DFT results

Within HISS, Ba2CrNbS4O2 (space group I4/mmm) (remark: not the ground state) is found to have a volume of 19.2 Å³ per atom.
Within HSE12s, Fe$_6$Co$_4$NiPd (space group C2/m, monoclinic) (remark: doubtful: the cell isn't fully relaxed) is found to have a volume of 12.7 Å³ per atom.
B20 NiSi (space group P2$_1$3, cubic) (-2% biaxial strain in the (001) plane) was studied in hybrid DFT (HSE06), where its volume equals 11.0 Å³ per atom. Experiment gives unstrained NiSi (Pnma) a volume of 12.10 Å³/atom (diffraction).
Within MACE-MPA-0 (machine-learned potential), BaAl$_2$PtAu (space group I4mm, tetragonal) is found to have a volume of 23.2 Å³ per atom.
Within optB86b-vdW, WVIr$_2$ (space group P4/mmm, tetragonal) is found to have a volume of 14.4 Å³ per atom.
Within hybrid DFT (HSE06), In6WO12 (space group R-3) is found to have a volume of 12.3 Å³ per atom. Experimentally, it has a volume of 12.19 Å³/atom (diffraction).
Within vdW-DF3-opt1, Cu$_3$SbTe$_4$ (space group I$\bar{4}$2m, tetragonal) is found to have a volume of 27.7 Å³ per atom.
Sc$_5$Au (space group C2/m, monoclinic) was studied in PET-MAD-S 1.6 (machine-learned potential), where its volume equals 23.2 Å³ per atom.
Within PET-OMat-S (machine-learned potential), Y2B (space group R-3m) is found to have a volume of 25.9 Å³ per atom.
Within r2SCAN+rVV10, NiF3 (space group Pm-3m) is found to have a volume of 12.5 Å³ per atom.
Within hybrid DFT (HSE06), BaZnTe2O7 (space group Ama2) (-2% biaxial strain in the (001) plane) is found to have a volume of 13.9 Å³ per atom. In the lab, unstrained BaZnTe2O7 (Ama2) shows a volume of 14.12 Å³/atom (296 K, diffraction).
Within MACE-MPA-0 (machine-learned potential), ordered Sr$_{0.8}$Ba$_{0.2}$Te (space group I4/mmm, tetragonal) is found to have a volume of 39.2 Å³ per atom.
KAlSeTe (space group I212121) (+2.4% uniaxial strain along [010]) was studied in hybrid DFT (HSE06), where its volume equals 33.1 Å³ per atom.
LiCu$_2$BiS$_4$ (space group I$\bar{4}$2m, tetragonal) was studied in WC, where its volume equals 20.6 Å³ per atom.
Within DFT (r2SCAN), WRuN (space group P2/m, monoclinic) is found to have a volume of 11.5 Å³ per atom.
Within rVV10, Sn3GeS2Se6 (space group P3m1) (-0.8% biaxial strain in the (0001) plane) is found to have a volume of 25.2 Å³ per atom.